First-principles data

[DFT-r2SCAN] (010) Cd3ZnTe4 surface (space group Cm), 4.5 Å film: IP = 5.77 eV
[DFT-HSE06] GaS, sheet: IP = 6.72 eV
[PBE0] (11-20) Pb5SSe2Te2 surface (space group R3m), 8.8 Å film: IP = 5.32 eV
[DFT-PBE] (100) In3P2As surface (space group I-4m2), 8.5 Å film: IP = 5.08 eV
[HSEsol] (001) wolframite nickel tungsten oxide surface, 7.3 Å film (remark: not the ground state): IP = 7.87 eV
[HSE03] In4AlP3As2 (space group R3m), (11-20) surface, 8.3 Å film: IP = 5.53 eV
[PW91] (110) SrCaOsH6 surface (space group F-43m), 7.8 Å film: IP = 4.00 eV
[DFT-PBEsol] (110) CsLi2Cl3 surface (space group Cmcm), 7.3 Å film: IP = 6.93 eV
[r²SCAN+rVV10] BiSbTe3 (space group C2/m), 2D sheet, 1 layer: IP = 5.28 eV
[DFT-PBEsol] (100) SiGe5 surface (space group I-4m2), 6.0 Å film, hydrogen-capped: IP = 4.61 eV
[DFT-PBE] InScAl2O6 (space group P21/c), (010) surface, 5.1 Å film: IP = 6.12 eV
[r²SCAN+D3(BJ)] (100) KLaHf2O6 surface (space group I-42m), 11.4 Å film: IP = 6.19 eV
[DFT (LDA)] (11-20) MgCd2SeTe2 surface (space group P3m1), 6.7 Å film: IP = 5.70 eV
[DFT (LDA)] 3R-moly disulfide, 2D sheet, 5 layers (remark: doubtful): IP = 5.38 eV [measured: MoS2 (2H monolayer, P63/mmc): ionisation energy = 6.02 eV (monolayer, UPS)]
[rev-vdW-DF2] Ge2Sb2Se5 (space group P-3m1), 2D sheet, 1 layer: IP = 5.48 eV
[DFT-PBE] (11-20) In2GaAlN4 surface (space group P3m1), 8.4 Å film: IP = 5.31 eV
[DFT-PBE] lanthanum copper oxysulfide (LaCuOS) (space group P4/nmm), (100) facet, 4.0 Å film: IP = 4.25 eV
[DFT-HSE06] (11-20) Al3PAs2 surface (space group P3m1), 6.0 Å film: IP = 5.90 eV
[DFT-r2SCAN] InGa2PAs2 (space group P3m1), (11-20) surface, 10.3 Å film: IP = 5.22 eV
[r²SCAN+D3(BJ)] Sb2SeTe2 (space group R3m), 2D sheet, 2 layers (remark: doubtful): IP = 5.51 eV
[DFT-PBEsol] (11-20) InY2AlN4 surface (space group P3m1), 7.2 Å film: IP = 3.83 eV
[DFT-PBE] (010) Ca4PAsI2 surface (space group C2/m), 10.9 Å film: IP = 3.73 eV
[DFT-r2SCAN] In2AlPAs2 (space group Imm2), (010) surface, 18.7 Å film: IP = 5.21 eV
[DFT (LDA)] SnPtS4 (space group C2/m), sheet, 2 layers: IP = 6.19 eV